L12 PdAu₃ was studied in RPBE, where its formation energy from the elements equals -0.07 eV per atom. When PdAu3 (alloy, Fm-3m) is measured, the formation enthalpy is -0.082 eV/atom (298 K, direct reaction calorimetry).